First-principles data

| Formula | Space group | Case | experimental value | Functional | Atomic volume [Å³ per atom] |
|---|---|---|---|---|---|
| wurtzite SiGe | - | at p = 2 GPa | - | PBEsol | 20.7 |
| ferroelectric LiTaO3 | R3c | ε_biax = +1.2% in the (11-20) plane | unstrained LiTaO3 (R3c): volume = 10.56 Å³/atom (diffraction) | PET-OMAD-S+D3(BJ) (machine-learned potential) | 10.4 |
| Pt2Si | P63/mmc | - | Pt2Si (I4/mmm): volume = 15.49 Å³/atom (diffraction) | r2SCAN+rVV10 | 14.9 |
| IrNiSi | F-43m | - | - | PBE | 14.2 |
| 4H-GeC | P63mc | -1% biaxial strain in the (0001) plane | - | GFN1-xTB (tight binding) | 12.2 |
| VRuO4 | Cmmm | -2.4% strain applied along the [001] axis | - | vdW-DF-cx | 9.9 |
| LiVF3 | R-3 | ε_biax = -4.5% in the (0001) plane | - | PBEsol | 9.5 |
| sulvanite-type Cu3TaS4 | P-43m | - | - | MACE-MPA-0 (machine-learned potential) | 21.4 |
| PbHfO3 | P4mm | -1.6% strain applied along the [001] axis | unstrained PbHfO3 (Pbam): volume = 13.97 Å³/atom (diffraction) | PBEsol | 13.9 |
| Hf2Zr3Ti3N8 | P2/m | - | - | PBEsol | 10.8 |
| Tm5Ni6Cd11 | Cmmm | - | - | PBE | 20.0 |
| YScN2 | C2/m | - | - | SevenNet-0 (machine-learned potential) | 13.2 |